First-principles data

- ordered Sn0.5GeSi1.5N4 [Pm, monoclinic], (010) in-plane biaxial strain of -1.2%: HSE06@PBE theoretical smallest direct gap 3.878 eV
- In3PAsSb [Cm, monoclinic]: r2SCAN+D3(BJ) volume 29.1 Å³/atom
- CsCl-type LiAg [Pm-3m]: DFT (PBE) density of states within about 0.2 eV of the Fermi level 0.300 states/eV per atom
- IrNiSi4 [R-3m], on the lattice of CoNiSi4: DFT (PBE) density of states within about 0.4 eV of the Fermi level 0.209 states/eV per atom
- Bi4SbO4I [C2/m, monoclinic]: SevenNet-0 (machine-learned potential) volume 21.9 Å³/atom
- cubic ZrO2: PET-OMat-S (machine-learned potential) volume 11.2 Å³/atom; vs expt.: volume = 10.99 Å³/atom (diffraction)
- BaAl2TiO6 [P21/m, monoclinic]: HSE03 theoretical smallest direct gap 3.206 eV
- Cu2BrI [Pmc21]: GFN1-xTB (tight binding) theoretical smallest direct gap 2.411 eV
- Y3Sc3FeSb2 [Amm2, orthorhombic]: vdW-DF-C09 formation energy -0.63 eV/atom
- ordered CdSe0.5Te0.5 [P3m1, trigonal], (11-20) in-plane biaxial strain of -0.5%: HSE06@PBE theoretical band gap 0.99 eV
- LiPbTiH6 [F-43m, cubic]: HSE06 hybrid DFT theoretical band gap 0.00 eV
- Ge3As5 [R3m, rhombohedral], P = 1 GPa: DFT (PBEsol) volume 19.5 Å³/atom